First-principles data

crystal	symmetry	expt.	method	volume [Å³/atom]
rock-salt YN	Fm-3m	volume = 14.50 Å³/atom (diffraction)	GGA-PBEsol	14.3
In$_4$Te$_3$	#58	volume = 31.62 Å³/atom (diffraction)	MS2	31.4
BiMn2O5	Pbam	volume = 11.59 Å³/atom (diffraction)	BLYP	12.2
Ta$_5$Ge$_3$	#140	-	rVV10	17.1
Ba$_6$SbB$_3$S$_{12}$	#14	volume = 25.59 Å³/atom (293 K, diffraction)	vdW-DF3-opt2	25.0
LaNi	#63	-	revPBE	23.7
CaBi$_2$	#63	volume = 30.82 Å³/atom (diffraction)	rVV10	31.9
GdMnO3	Pnma	volume = 11.59 Å³/atom (diffraction)	r2SCAN+rVV10	11.5
L21 Co$_2$TiGa	-	volume = 12.47 Å³/atom (diffraction)	r2SCAN0	12.8
TaPt$_3$	#11	volume = 15.35 Å³/atom (diffraction)	revPBE	16.1
A15 Nb$_3$Pb	#223	volume = 18.30 Å³/atom (diffraction)	revPBE	19.6
Mo$_5$Ge$_3$	#193	-	GGA-PBE	15.5